First-principles data

AgNi₂RuO₆ (R3, rhombohedral) by HSE06 → computed lowest direct bandgap 1.32 eV
LaPrH₂Cl₄ (P-6m2, hexagonal) by HSE06 (remark: 4f levels left out) → computed lowest direct bandgap 5.42 eV
Gd₂O₂IBr (P4mm, tetragonal) by HSE06 → computed lowest direct bandgap 4.70 eV, computed fundamental gap including spin–orbit effects 4.29 eV
K₂GeF₈ (C2/m, monoclinic) by HSE06 → computed lowest direct bandgap 5.82 eV, computed fundamental gap including spin–orbit effects 5.81 eV
PbInBrF2 (P21/m) by HSE06 → computed lowest direct bandgap 3.34 eV, computed fundamental gap including spin–orbit effects 2.96 eV, computed direct gap Eg,dir with spin-orbit coupling included 3.09 eV
K₃Ni₂AsO₆ (C2/m, monoclinic) by r2SCAN+U → computed lowest direct bandgap 3.27 eV
BiSb₃Te₆ (Cm, monoclinic) by HSE06 → computed lowest direct bandgap 0.52 eV, computed fundamental gap including spin–orbit effects 0.12 eV, computed direct gap Eg,dir with spin-orbit coupling included 0.12 eV [lab value: BiSb3Te6 (alloy, R-3m): band gap 0.17 eV (FTIR absorption edge)]
Ca3WO5Cl2 (Pnma) by HSE06 → computed lowest direct bandgap 5.04 eV, computed fundamental gap including spin–orbit effects 5.03 eV, computed direct gap Eg,dir with spin-orbit coupling included 5.03 eV
NaLiS (Pnma, orthorhombic) by HSE06 → computed lowest direct bandgap 4.35 eV, computed fundamental gap including spin–orbit effects 4.34 eV
SrPb₂MnCl₈ (P2/m, monoclinic) by HSE06 → computed lowest direct bandgap 4.48 eV, computed fundamental gap including spin–orbit effects 3.79 eV
KTlMoCl₆ (P-31c, trigonal) by r2SCAN+U+rVV10 → computed lowest direct bandgap 1.23 eV, computed fundamental gap including spin–orbit effects 1.08 eV
RbPrTe₄ (P4/nbm, tetragonal) by HSE06 (remark: 4f levels left out) → computed lowest direct bandgap 1.57 eV, computed fundamental gap including spin–orbit effects 0.76 eV, computed direct gap Eg,dir with spin-orbit coupling included 1.51 eV